When Sn₂Si₃ (space group R3m, rhombohedral) is calculated with PET-OMat-S (machine-learned potential), the formation enthalpy is 0.16 eV/atom.
When YAl₅N₆ (space group R32, rhombohedral) is calculated with PBE, the volume per atom is 11.2 Å3/atom.
When FeZrO3 (space group R3c) is calculated with SevenNet-0 (machine-learned potential), the elastic stiffness c44 is 45.60 GPa, the polycrystalline Poisson's ratio ν (Hill average) is 0.352, the isotropic aggregate VP is 6.098 km/s, the aggregate shear-wave velocity VS is 2.913 km/s and the elastic-constant Debye temperature TD is 422.2 K.
When m-Ni₄B₃ (+2% biaxial strain parallel to (001), zero out-of-plane strain) is calculated with MACE-MPA-0 (machine-learned potential), the E(ε) − E(0) is 11.14 meV/atom and the average in-plane normal stress (+ tensile, − compressive) is 9.976 GPa.
We ran PBE on RbPbI₂Br (space group P4/mmm, tetragonal) (under 2 GPa pressure) and found that its computed VBM–CBM gap is 1.14 eV.
When CuAu-ordered InGaSb₂ (uniaxially strained by +1% along [110]) is calculated with PET-OMat-S (machine-learned potential), the E(ε) − E(0) is 0.437 meV/atom and the uniaxial stress (tension positive) is 0.404 GPa.
We ran LDA on trirutile NiTa₂O₆ (spin-polarized, FM) and found that its cell length a is 4.685 Å, its cell length c is 8.947 Å, its calculated density is 8.736 g/cm³ and its mean NN distance is 1.976 Å. Experiment gives NiTa2O6 (P42/mnm) a = 4.722, c = 9.15 Å (diffraction).
When MgZn3O4 (space group P3m1) is calculated with LDA, the harmonic average of the effective mass of holes over crystal directions is 0.633 m_0.
We ran MACE-MPA-0 (machine-learned potential) on AlInGa2O6 (space group R3) and found that its K0 is 184 GPa.
When Gd₂AuAs₄ (space group P4̄m2, tetragonal) is calculated with PW91, the net magnetic moment μ is 2.01 Bohr magnetons per atom.
We ran MACE-MPA-0 (machine-learned potential) on cubic spinel Ge₂SiN₄ and found that its Vickers hardness (empirical model) is 29.34 GPa, its isotropic aggregate VP is 9.287 km/s, its aggregate shear-wave velocity VS is 5.853 km/s and its elastic-constant Debye temperature TD is 902.5 K.
We ran GFN1-xTB (tight binding) on GeSi₈C₃ (space group Cm, monoclinic) (uniaxially strained by +2% along [001]) and found that its DOS near EF (about ±0.4 eV) is 0.167 states/eV per atom, its E(ε) − E(0) is 3.206 meV/atom and its uniaxial stress (tension positive) is 2.956 GPa.
We ran HSE06@PBE on Ba₂AlTaO₆ (space group P4/mmm, tetragonal) (+1% isotropic strain within the (100) plane) and found that its computed VBM–CBM gap is 2.81 eV.
We ran AM05 on Cd₂ZnS₃ (space group I4̄m2, tetragonal) and found that its volume per atom is 23.4 Å3/atom.
We ran PBEsol on Ni3Ag3Sn2 (space group Pm) (+3% biaxial strain in the (001) plane, other dimensions held) and found that its mean NN distance is 2.633 Å, its minimum distance from Ag to its nearest neighbors is 2.615 Å and its first-shell Ag bond distance (max.) is 3.332 Å.
We ran r²SCAN on LiCu7O4 (space group P2/m) (remark: doubtful: it includes the strain energy of another functional's geometry) and found that its formation enthalpy is -0.68 eV/atom.
When L12 PtNi3 (space group Pm-3m) is calculated with PBE, the DOS near EF (about ±0.2 eV) is 1.576 states/eV per atom, the DOS spin polarization near EF is -70.34 %, the Hill-averaged shear modulus GH is 92.17 GPa, the Young's modulus E in the Hill approximation is 240.7 GPa, the elastic stiffness c11 is 285.7 GPa and the elastic stiffness c12 is 167.1 GPa.
We ran PET-OMat-S (machine-learned potential) on Cd₃CoS₄ (space group Amm2, orthorhombic) (remark: without LO-TO splitting) and found that its maximum zone-center phonon frequency (no LO-TO splitting) is 296 cm⁻¹.
When InGa₂AlP₄ (space group P4̄m2, tetragonal) (ε = +4.5% along [001], all other strain components zero) is calculated with GLLB-SC, the computed VBM–CBM gap is 2.10 eV.
We ran LDA on GeSn₂N₄ (space group P2₁/m, monoclinic) (+3.6% shear deformation between [100] and [010]) and found that its computed min. direct gap is 0.623 eV.
When InAlO₃ (space group R3, rhombohedral) (+2.25% isotropic strain within the (0001) plane) is calculated with PBEsol, the electron effective mass m* is 0.25 m_0.
When 1T-SnS₂ (+1.5% shear deformation between [112̄0] and [11̄00]) is calculated with LDA, the E(ε) − E(0) is 0.780 meV/atom and the shear stress is 0.778 GPa.
We ran SevenNet-0 (machine-learned potential) on Zr₃Sn (space group Fm3̄m, cubic) and found that its lowest ω_opt(Γ) (< 0 if imaginary) is 108.9 cm⁻¹.
When LiHgC₁₂ (space group P6/mmm, hexagonal) is calculated with PET-MAD-S 1.6 (machine-learned potential), the volume per atom is 12.3 Å3/atom.
We ran SevenNet-0 (machine-learned potential) on AlSb (space group Pmmn, orthorhombic) (-1.6% isotropic strain within the (100) plane) (remark: doubtful; without LO-TO splitting) and found that its maximum zone-center phonon frequency (no LO-TO splitting) is 159 cm⁻¹. In experiments on unstrained AlSb (F-43m), the highest zone-centre phonon is 319 cm⁻¹ (infrared reststrahlen reflectivity).
We ran MACE-MPA-0 (machine-learned potential) on SrTaNO₂ (space group Pmm2, orthorhombic) (remark: doubtful) and found that its total energy with respect to the I4/mcm structure is 16.57 meV/atom.
When Sr₂HfZrO₆ (space group Pmm2, orthorhombic) is calculated with PBE, the electron effective mass m* is 0.57 m_0.
When RhAl3 (space group Pm-3m) is calculated with PBE, the lowest ω_opt(Γ) (< 0 if imaginary) is 126.3 cm⁻¹.
We ran r²SCAN on Nb₃ZrCN₃ (space group Pm, monoclinic) (+1.2% isotropic strain within the (001) plane) and found that its DOS near EF (about ±0.2 eV) is 0.392 states/eV per atom.
We ran r²SCAN on beta-tridymite SiO₂ (+1.6% isotropic strain within the (101̄0) plane) and found that its cell length c is 8.678 Å, its calculated density is 1.935 g/cm³, its mean NN distance is 1.610 Å, its minimum distance from O to its nearest neighbors is 1.605 Å, its first-shell O bond distance (max.) is 1.618 Å and its lattice strain perpendicular to the (101̄0) planes is -1.497 %. Measurements on unstrained SiO2 (high tridymite, P63/mmc) find a density of 2.2 g/cm³ (given as specific gravity). Measurements on unstrained SiO2 (α-tridymite, P63/mmc) find a = 5.01, c = 8.18 Å (hexagonal cell).
We ran PBE on KTaO3 (space group Pm-3m) and found that its volume per atom is 13.1 Å3/atom. In experiments on it, the volume is 12.69 Å³/atom (298 K, diffraction).
When RbLaRu₂O₆ (space group P4/mmm, tetragonal) is calculated with PBE, the volume per atom is 12.6 Å3/atom.